Computed values

compound & space group & case & observed & method & remark & result \\
\hline
GeNbTa & Fmmm & - & - & r2SCAN+SOC & - & D(E) averaged from about 0.2 eV below to about 0.2 eV above E$_{F}$ 0.563 states/eV per atom \\
CdGe$_{2}$MgP$_{4}$ & I$\bar{4}$ & - & - & HSE12s & - & theoretical VBM–CBM gap 2.13 eV \\
rutile tin dioxide & P4$_{2}$/mnm & (110) biaxial strain, ε = +3.6% & unstrained SnO2 (P42/mnm): volume 11.97 Å³/atom (diffraction) & rigid-ion Morse (force field) & - & volume 12.7 Å³/atom \\
AsNSc$_{2}$ & P4/mmm & - & - & PBEsol & - & bulk modulus K 123 GPa \\
Br$_{2}$CaI$_{4}$Th & C2 & - & - & rVV10 & - & ΔH$_{f}$ -1.85 eV per atom \\
germylrubidium & P2$_{1}$/m & - & - & PBEsol & - & average high-frequency dielectric constant 3.850; directionally averaged long-wavelength refractive index 1.962 \\
KInSe2 & I-4m2 & - & - & r²SCAN & - & calculated density 4.370 g/cm^3; avg. NN distance r$_{NN}$ 2.825 Å; unit cell dimension a 4.058 Å; unit-cell parameter c 14.40 Å; mean Se-site bond distance (CN = 2) 2.609 Å \\
ordered CdS$_{0.25}$Se$_{0.75}$ & R$\bar{3}$m & - & - & PBEsol & - & calculated density 6.904 g/cm^3; avg. NN distance r$_{NN}$ 2.776 Å; unit cell dimension a 3.935 Å; unit-cell parameter c 38.67 Å; mean Cd-site bond distance (CN = 6) 2.786 Å \\
As$_{2}$Ga$_{5}$P$_{2}$Sb & I$\bar{4}$m2 & - & - & PET-OMat-S (machine-learned potential) & - & bulk modulus K 60 GPa \\
ordered CdSe$_{0.2}$Te$_{0.8}$ & Imm2 & - & - & PET-OMat-S (machine-learned potential) & - & bulk modulus K 36 GPa \\
TiMo3Ga2C2 & P3m1 & - & - & M11-L & - & D(E) averaged from about 0.2 eV below to about 0.2 eV above E$_{F}$ 0.474 states/eV per atom \\
CuHfS$_{4}$Sc & Imma & - & - & HSE06 & - & theoretical E$_{g}$^dir 0.895 eV \\
Ac$_{4}$N$_{2}$Se$_{3}$ & C2/m & - & - & r²SCAN & - & directionally averaged long-wavelength refractive index 2.439 \\
AgInMg$_{2}$Se$_{4}$ & I$\bar{4}$2m & (100) biaxial strain, ε = -0.75% & - & PET-OMat-S (machine-learned potential) & without LO-TO splitting & highest optical phonon frequency at Γ 268 cm^-1 \\
CuMgNi & Imma & - & - & PBEsol & - & bulk modulus K 122 GPa \\
GeMgPb$_{3}$Te$_{5}$ & R3m & - & - & rev-vdW-DF2 & doubtful: the cell isn't fully relaxed & hole eff. mass (directional harmonic avg.) 0.119 m0 \\